Simulation summary

| compound | symmetry | case | observed | theory | remark | result |
|---|---|---|---|---|---|---|
| cubic BaZrO₃ (100) | - | - | - | G₀W₀@r²SCAN, with the vacuum from r²SCAN | from the mean of two faces 1.6 eV apart | electron affinity by G0W0 at the most stable face 0.68 eV; ionisation energy by G0W0 at the most stable face 5.82 eV |
| trigonal Sc₂In₄O₉ | No. 165 | - | - | r²SCAN+rVV10 | - | energy of formation -2.54 eV per atom |
| tetragonal BeCdSn₂P₄ | No. 82 | - | - | r²SCAN+rVV10 | - | bulk modulus 74 GPa |
| orthorhombic Bi₂Ga₄O₉ | No. 18 | - | Bi2Ga4O9 (Pbam): band gap = 2.75 eV (powder) | DFT-r2SCAN | - | theoretical band gap 3.37 eV |
| rhombohedral PmAg₃Te₃ | No. 148 | - | - | DFT-r2SCAN | - | shear modulus 14 GPa; Young's modulus 38 GPa |
| hexagonal HoRhSn (202̄1) | No. 189 | - | - | DFT-r2SCAN | - | surface energy 1.32 J/m² |
| Sr3GaN3 | P63/m | start: r²SCAN | - | G₀W₀@r²SCAN | - | least direct gap by G0W0 from r2SCAN 1.53 eV; excess of the least direct gap over the band gap by G0W0 from r2SCAN 0.10 eV |
| cubic Co₂AlSi | No. 225 | - | - | DFT-r2SCAN | - | shear modulus 123 GPa; Young's modulus 312 GPa |
| W7Mo | R-3m | - | - | revTPSS | - | volume 15.6 Å³ per atom |
| ErCu4Ag | F-43m | (331) surface | - | r²SCAN+rVV10 | - | surface energy 1.94 J/m² |
| monoclinic Ta₂Ir₃B₅ | No. 12 | - | - | DFT-r2SCAN | - | volume 10.6 Å³ per atom |
| aragonite CaCO₃ | - | - | volume = 11.35 Å³/atom (diffraction) | r²SCAN+rVV10 | - | volume 11.0 Å³ per atom |
| tetragonal BaSnSb₂ | No. 140 | - | - | r²SCAN+rVV10 | - | shear modulus 21 GPa; Young's modulus 53 GPa |
| MoCoB | Pnma | - | - | DFT-PBEsol | - | net moment 0.00 μB per atom |
| rhombohedral Sb₂SiTe₄ | No. 160 | - | - | r²SCAN+rVV10 | - | bulk modulus 33 GPa |
| tetragonal AgIn₂SbTe₂ (001) | No. 119 | - | - | HSE06, as a correction to r²SCAN+rVV10 | - | ionisation energy by HSE06 5.10 eV; electron affinity by HSE06 at the most stable face 4.60 eV |
| CuBe2InS4 | I-42m | - | - | DFT-r2SCAN | - | net moment 0.00 μB per atom |
| tetragonal Sc₂RuIn | No. 123 | - | - | DFT-PBEsol | - | energy of formation -0.59 eV per atom |
| orthorhombic CuAsTe | No. 62 | - | - | r²SCAN+rVV10 | - | density 6.06 g/cm³; energy above competing phases -1 meV/atom; cohesive energy 3.28 eV/atom; states at Fermi level 0.18 per eV per atom |
| ZnFeGaO4 | Imma | - | - | DFT-r2SCAN | - | theoretical band gap 1.35 eV |
| orthorhombic Ca₃Ag₃In₈ (100) | No. 71 | - | - | DFT-r2SCAN | on (100), nearest to In | energy of H2's fragments side by side in r2SCAN -0.22 eV |
| tetragonal ScNi₄As₂ | No. 136 | - | - | RPBE | - | adsorption energy of H by RPBE -0.57 eV; adsorption energy of CH3 by RPBE 0.65 eV; adsorption energy of H less that of CH3 by RPBE -1.22 eV |
| monoclinic Ba₂VSe₄ | No. 11 | - | - | DFT-r2SCAN | the magnetic order is undecided | net moment 0.14 μB per atom |
| cubic Au₂O | No. 224 | without spin polarization | - | DFT-HSE06 | - | energy of formation 0.16 eV per atom |
| orthorhombic Y₅Ni₆ | No. 65 | - | - | DFT-r2SCAN | - | net moment 0.00 μB per atom |
| tetragonal Rb₈Na₁₆TaSb₇Se₃₂ (101) | No. 121 | - | - | DFT-r2SCAN | - | surface energy 0.26 J/m² |
| monoclinic In₅P₃S₃ | No. 8 | neutral V_S, sulfur chemical potential at its upper limit | - | r²SCAN+rVV10 | - | defect formation energy 2.48 eV |
| Y2ScIn | P21/m | - | - | DFT-r2SCAN | - | largest atomic moment 0.24 μB; magnetisation 0.00 T; size of the spin polarisation at Fermi level 0.00 %; lead of parallel spins over the best other order -9 meV per magnetic atom |
| monoclinic Ga₂₄ZrGe₅O₄₈ | No. 10 | - | - | r²SCANh | - | volume 10.9 Å³ per atom |
| cubic Ti₂MoCu | No. 225 | - | - | DFT-r2SCAN | - | density 7.12 g/cm³; energy above competing phases 23 meV/atom; cohesive energy 4.84 eV/atom; states at Fermi level 0.77 per eV per atom |
| cubic PbGa₂₆N₂₇ | No. 225 | - | - | r²SCANh | - | net moment 0.00 μB per atom |
| hexagonal Ni₇B₃ (303̄1) | No. 186 | without spin polarization | - | DFT-r2SCAN | - | surface energy 2.58 J/m² |